At the DFT-PBEsol level, Na2SnGeCl6 in R3, rhombohedral (-0.5% uniaxial strain along [1-100]) shows a mean atomic volume of 27.6 A^3/atom. According to DFT (LDA), HfNb3CN3 in Pm-3m, cubic has a mean atomic volume of 10.8 A^3/atom. According to MS1, TiPtSi in P63mc, hexagonal has a mean atomic volume of 15.2 A^3/atom. At the DFT-HSE06 level, ScCuSe2 in C2/m, monoclinic shows a mean atomic volume of 21.1 A^3/atom. At the SevenNet-0 (machine-learned potential) level, SrLaBiS in R3m, rhombohedral shows a mean atomic volume of 32.7 A^3/atom. According to r2SCAN+rVV10+SOC, Ga6N2P3As in P3m1, trigonal (+2% biaxial strain in the (0001) plane) has a mean atomic volume of 18.0 A^3/atom. At the DFT-r2SCAN level, CaAg2Au3 in R3m, rhombohedral shows a mean atomic volume of 19.8 A^3/atom. At the AM05 level, alpha-titanium (-1.2% biaxial strain in the (10-10) plane) shows a mean atomic volume of 16.5 A^3/atom. In experiments on unstrained Ti (P63/mmc), the volume is 17.66 Å³/atom (diffraction). According to DFT-r2SCAN, magnesium orthosilicate in P-3m1, trigonal (+1.2% uniaxial strain along [1-100]) has a mean atomic volume of 10.5 A^3/atom. When unstrained Mg2SiO4 (Pnma) is measured, the volume is 10.37 Å³/atom (diffraction). At the mBEEF level, Ti5WSb2 in P-4m2, tetragonal shows a mean atomic volume of 16.9 A^3/atom. At the vdW-DF3-opt1 level, Cd2ICl3 in Cm, monoclinic shows a mean atomic volume of 27.7 A^3/atom. According to DFT-r2SCAN, Ba2TiSnO6 in Fm-3m, cubic (at 1.5 GPa) has a mean atomic volume of 13.3 A^3/atom. According to DFT-PBEsol, CsGeF3 in R3c, rhombohedral has a mean atomic volume of 21.3 A^3/atom. According to HSE12s, LaZn2Sb in P4/mmm, tetragonal has a mean atomic volume of 24.4 A^3/atom. At the DFT (LDA) level, Zn2Si in Fm-3m, cubic shows a mean atomic volume of 15.9 A^3/atom. According to DFT-r2SCAN, Y4Sc in I4/m, tetragonal has a mean atomic volume of 31.4 A^3/atom. At the DFT-PBEsol level, ZrPtIn in P-62m shows a mean atomic volume of 19.1 A^3/atom. At the DFT-r2SCAN level, Li4OCl2 in I4/mmm, tetragonal shows a mean atomic volume of 13.2 A^3/atom. According to PET-OMat-S+D3(BJ) (machine-learned potential), MgCdSe2 in Pc has a mean atomic volume of 25.7 A^3/atom. At the DFT-PBEsol level, Ni7Ag in Fm-3m, cubic shows a mean atomic volume of 11.2 A^3/atom. At the DFT-r2SCAN level, BaCa in Fd-3m, cubic shows a mean atomic volume of 52.0 A^3/atom. At the PET-OMat-S (machine-learned potential) level, AlB3Sb4 in Cm, monoclinic shows a mean atomic volume of 21.1 A^3/atom. At the PET-MAD-S 1.6+D3(BJ) (machine-learned potential) level, TeSe2 in C2/m, monoclinic shows a mean atomic volume of 27.6 A^3/atom. At the DFT-PBEsol level, Sr2IrCd in Cm, monoclinic (+1.5% biaxial strain in the (001) plane) shows a mean atomic volume of 34.5 A^3/atom.